First-principles data

B20 NiSi (P213), +4.5% uniaxial strain along [110] by GGA-PBE -> volume 11.6 Å³/atom [measured: unstrained NiSi (Pnma): volume = 12.09 Å³/atom (diffraction)]
B11 ZrAg (P4/nmm) by EAM (force field) (remark: doubtful: it relaxed to a cell whose proportions differ from the given one's by over 8%) -> volume 20.4 Å³/atom [measured: volume = 19.85 Å³/atom (diffraction)]
CSi7 (Amm2) by GFN1-xTB (tight binding) -> volume 19.1 Å³/atom
Ba2H3NO6 (P-62m) by PBE+D3(BJ) -> volume 13.4 Å³/atom [measured: volume = 13.09 Å³/atom (150 K, diffraction)]
RbBr (Pm-3m), +2% biaxial strain in the (001) plane by PET-OMat-S+D3(BJ) (machine-learned potential) -> volume 35.9 Å³/atom [measured: unstrained RbBr (Fm-3m): volume = 40.65 Å³/atom (diffraction)]
Pd2InSb (Pmma), +1% biaxial strain in the (010) plane by CHGNet 0.3.0 (machine-learned potential) -> volume 20.7 Å³/atom
MgZnO2 (P-4m2), +1% biaxial strain in the (001) plane by WC -> volume 11.9 Å³/atom
TiO2 (P42/nmc) by PBE+U -> volume 10.2 Å³/atom [measured: TiO2 (P42/mnm): volume = 10.40 Å³/atom (diffraction)]
BiSnSbTe4 (R3m, no. 160) by rev-vdW-DF2 -> volume 32.5 Å³/atom
Li2ZnSnSe4 (I-4), +1% biaxial strain in the (001) plane by GGA-PBE -> volume 25.7 Å³/atom [measured: unstrained Li2ZnSnSe4 (Pc): volume = 24.45 Å³/atom (296 K, diffraction)]
AlBN2 (P-6m2) by PBE+D3(BJ) -> volume 12.2 Å³/atom
SrO2 (Fm-3m, no. 225), pressurized to 4 GPa by r²SCAN -> volume 15.9 Å³/atom [measured: SrO2 (I4/mmm) at ambient pressure: volume = 13.76 Å³/atom (diffraction)]